manganese rhodium germanide (MnRhGe) (Pnma, No. 62); r2SCAN; volume: 14.9 Å³ per atom; vs experimental value: MnRhGe (Ima2): volume = 14.71 Å³/atom (diffraction)
copper indium telluride (Cu₂InTe₃) (Imm2, No. 44); r2SCAN+rVV10; volume: 27.8 Å³ per atom
potassium nickel sulfide (K₂Ni₃S₄) (Fmmm, No. 69); r2SCAN; volume: 20.9 Å³ per atom; vs experimental value: K2Ni3S4 (Fddd): volume = 20.80 Å³/atom (diffraction)
La-Ni-Ga compound LaNi₂Ga₂ (I4/mmm, No. 139); r2SCAN; volume: 17.3 Å³ per atom